First-principles data

When Ba1 Si2 Zn2 (No. 139) is calculated with DFT-r2SCAN, the mean linear thermal expansion at 300 K is 15.4 ppm/K, the fully quasi harmonic thermal expansion at 300 K is 16.7 ppm/K, the mean Gruneisen parameter at 300 K is 1.60, the thermal pressure at 300 K is 3.0 MPa/K, the zero point swelling is 0.59 % of volume and the volume at 300 K is 20.76 Å³/atom.
When τ-Co20Al3B6 is calculated with DFT-r2SCAN, the mean linear thermal expansion at 300 K is 12.3 ppm/K, the mean linear thermal expansion from 300 to 1000 K is 14.1 ppm/K, the fully quasi harmonic thermal expansion at 300 K is 13.2 ppm/K, the electrons part of thermal expansion is 0.3 ppm/K, the mean Gruneisen parameter at 300 K is 2.19 and the thermal pressure at 300 K is 8.1 MPa/K.
When Ru3 W1 (No. 187) is calculated with DFT-r2SCAN, the mean linear thermal expansion at 300 K is 6.9 ppm/K, the mean linear thermal expansion from 300 to 1000 K is 7.3 ppm/K, the fully quasi harmonic thermal expansion at 300 K is 7.2 ppm/K, the electrons part of thermal expansion is 0.1 ppm/K, the mean Gruneisen parameter at 300 K is 2.35 and the thermal pressure at 300 K is 6.7 MPa/K.
We ran DFT-r2SCAN on C2 Ca1 N2 O2 (No. 161) and found that its mean linear thermal expansion at 300 K is 13.6 ppm/K, its fully quasi harmonic thermal expansion at 300 K is 15.2 ppm/K, its mean Gruneisen parameter at 300 K is 1.22, its thermal pressure at 300 K is 2.5 MPa/K, its zero point swelling is 0.97 % of volume and its volume at 300 K is 11.18 Å³/atom.
When defect chalcopyrite MnGa2Se4 is calculated with DFT-r2SCAN, the mean linear thermal expansion at 300 K is 8.3 ppm/K, the mean linear thermal expansion from 300 to 1000 K is 8.8 ppm/K, the fully quasi harmonic thermal expansion at 300 K is 8.6 ppm/K, the mean Gruneisen parameter at 300 K is 0.62, the thermal pressure at 300 K is 0.96 MPa/K and the zero point swelling is 0.37 % of volume.
We ran DFT-r2SCAN on cubic BAs (F-43m) and found that its mean linear thermal expansion at 300 K is 4.3 ppm/K, its mean linear thermal expansion from 300 to 1000 K is 6.0 ppm/K, its fully quasi harmonic thermal expansion at 300 K is 4.3 ppm/K, its mean Gruneisen parameter at 300 K is 0.85, its thermal pressure at 300 K is 1.8 MPa/K and its zero point swelling is 0.77 % of volume. In experiments on it, the linear thermal expansion coefficient is 3.85 10⁻⁶/K (zinc blende, 298 K, temperature-dependent X-ray diffraction) and the Grüneisen parameter is 0.84 (300 K, from measured expansion).
When InAl3As4 (P-43m) is calculated with DFT-r2SCAN, the mean linear thermal expansion at 300 K is 4.9 ppm/K, the mean linear thermal expansion from 300 to 1000 K is 5.6 ppm/K, the fully quasi harmonic thermal expansion at 300 K is 5.0 ppm/K, the mean Gruneisen parameter at 300 K is 0.67, the thermal pressure at 300 K is 1.0 MPa/K and the zero point swelling is 0.41 % of volume.
We ran r2SCAN+rVV10 on β-SeO2 (No. 26) and found that its mean linear thermal expansion at 300 K is 29.0 ppm/K, its mean Gruneisen parameter at 300 K is 0.98, its thermal pressure at 300 K is 2.2 MPa/K, its zero point swelling is 1.06 % of volume, its volume at 300 K is 14.35 Å³/atom and its density at 300 K is 4.28 g/cm³. In experiments on SeO2 (P42/mbc), the volume is 14.65 Å³/atom (173 K, diffraction). In experiments on SeO2 (selenolite, tetragonal, P42/mbc), the density is 4.161 g/cm³ (299 K, X-ray diffraction).
When luzonite-type In3GaAs4 (No. 215) is calculated with r2SCAN+rVV10, the mean linear thermal expansion at 300 K is 5.6 ppm/K, the mean linear thermal expansion from 300 to 1000 K is 6.0 ppm/K, the fully quasi harmonic thermal expansion at 300 K is 5.8 ppm/K, the mean Gruneisen parameter at 300 K is 0.71, the thermal pressure at 300 K is 1.0 MPa/K and the zero point swelling is 0.32 % of volume.
When rock salt CdO is calculated with DFT-r2SCAN, the mean linear thermal expansion at 300 K is 12.3 ppm/K, the mean linear thermal expansion from 300 to 1000 K is 13.4 ppm/K, the fully quasi harmonic thermal expansion at 300 K is 13.2 ppm/K, the mean Gruneisen parameter at 300 K is 1.90, the thermal pressure at 300 K is 5.3 MPa/K and the zero point swelling is 0.70 % of volume. In experiments on it, the linear thermal expansion coefficient is 14 10⁻⁶/K (300 K, handbook value).
When orthorhombic perovskite YCoO3 is calculated with r2SCAN+U, the mean linear thermal expansion at 300 K is 6.5 ppm/K, the mean linear thermal expansion from 300 to 1000 K is 8.0 ppm/K, the fully quasi harmonic thermal expansion at 300 K is 6.6 ppm/K, the mean Gruneisen parameter at 300 K is 1.37, the thermal pressure at 300 K is 4.1 MPa/K and the zero point swelling is 0.76 % of volume.
We ran r2SCAN+U on Nb3 O6 Ti1 (No. 148) and found that its mean linear thermal expansion at 300 K is 4.8 ppm/K, its mean linear thermal expansion from 300 to 1000 K is 6.0 ppm/K, its fully quasi harmonic thermal expansion at 300 K is 4.9 ppm/K, its mean Gruneisen parameter at 300 K is 0.96, its thermal pressure at 300 K is 2.3 MPa/K and its zero point swelling is 0.57 % of volume.